Calculated properties

[DFT-HSE06] LiGaS2 in I-42d: calculated minimum vertical gap between the valence and conduction bands = 4.22 eV; vs measured: LiGaS2 (Pna21): band gap 3.93 eV (300 K, optical absorption)
[DFT-r2SCAN] AsNaTc in P4/nmm, no. 129 (remark: the magnetic order is undecided): maximum local magnetic moment = 0.72 μB, magnetization = 0.00 T, abs((N_↑ − N_↓)/(N_↑ + N_↓)) at E_F = 0.0 %
[DFT-PBE] CuIMnSe in P4/nmm, no. 129: mean atomic volume = 28.8 Å^3/atom
[DFT-r2SCAN] Cu4Ge2Hf3 in P-62m, no. 189: ΔH_f = -0.47 eV/atom